Simulation summary

rhombohedral C6F15P in R-3 was studied in MACE-MPA-0+D3(BJ) (machine-learned potential), where its volume equals 13.8 Å³/atom. In experiments on it, the volume is 12.85 Å³/atom (100 K, diffraction).
Within DFT-HSE06, Pb2SnS3 in Pmmn (+1% biaxial strain in the (001) plane) is found to have a volume of 27.3 Å³/atom.
trigonal In3PAsSb in P3m1 was studied in DFT-PBEsol, where its volume equals 29.3 Å³/atom.
orthorhombic ordered MgS0.25Se0.5Te0.25 in Pmm2 (external pressure of 2 GPa) was studied in DFT-r2SCAN, where its volume equals 25.9 Å³/atom.